{"compound": "K2NaNb3Se9", "space_group": "P3m1, no. 156", "method": "PBEsol0", "calculated energy gap [eV]": 1.39}
{"compound": "Cr3Se6Ti", "space_group": "R3, no. 146", "method": "LDA", "magnetic moment per atom [Bohr magnetons per atom]": 0.21}
{"compound": "BaLi2MgO8P2", "space_group": "P-3m1, no. 164", "method": "PBEsol", "remark": "without LO-TO splitting", "highest optical phonon frequency at Γ [cm⁻¹]": 1064}
{"compound": "BCT-OZn", "system": "under an applied pressure of 1.5 GPa", "method": "LDA", "remark": "without LO-TO splitting", "highest optical phonon frequency at Γ [cm⁻¹]": 626, "measured": "OZn (P63mc) at ambient pressure: highest zone-centre phonon = 551.7 cm⁻¹ (single crystal, 10 K, inelastic neutron scattering)"}
{"compound": "H2Mg2O5Si", "space_group": "Imm2, no. 44", "system": "(001) in-plane biaxial strain of +1%", "method": "r2SCAN", "a-axis lattice constant [Å]": 8.555, "unit cell dimension b [Å]": 10.83, "c [Å]": 5.016, "mass per unit volume [g/cm³]": 2.268, "mean nearest-neighbour distance [Å]": 1.463, "smallest first-neighbour distance of silicon [Å]": 1.620}
{"compound": "β-Zr", "space_group": "Im-3m", "method": "PBEsol", "mean density of states in a window of roughly ±0.2 eV centred on E_F [states/eV per atom]": 1.679, "mean magnitude of the group velocity on the Fermi surface [10⁵ m/s]": 4.245, "ΔE (vs. P6/mmm phase) [meV per atom]": 78.00}
{"compound": "rock-salt MgSe", "space_group": "Fm-3m", "method": "GW (G0W0 from PBE)", "calculated minimum direct band gap [eV]": 3.888, "measured": "MgSe (zincblende, F-43m): band gap = 4.0 eV"}
{"compound": "MgBi2SnO6", "space_group": "R3", "method": "r2SCAN", "calculated energy gap [eV]": 3.50}